{"formula": "tetragonal HfZrTi2O8", "sg": "P-4m2", "case": "-2.4% biaxial strain in the (110) plane", "xc": "PBEsol", "V/N [Å3/atom]": 12.4}
{"formula": "rhombohedral LaYAl2O6", "sg": "R32", "xc": "MACE-MPA-0 (machine-learned potential)", "V/N [Å3/atom]": 10.8}
{"formula": "trigonal Zn2STe", "sg": "P3m1", "xc": "PET-MAD-S 1.6 (machine-learned potential)", "V/N [Å3/atom]": 24.0}
{"formula": "rhombohedral calcium stannate", "sg": "R3m", "case": "at 4 GPa", "xc": "LDA", "V/N [Å3/atom]": 12.6, "measured": "CaSnO3 (Pm-3m) at ambient pressure: volume = 10.97 Å³/atom (diffraction)"}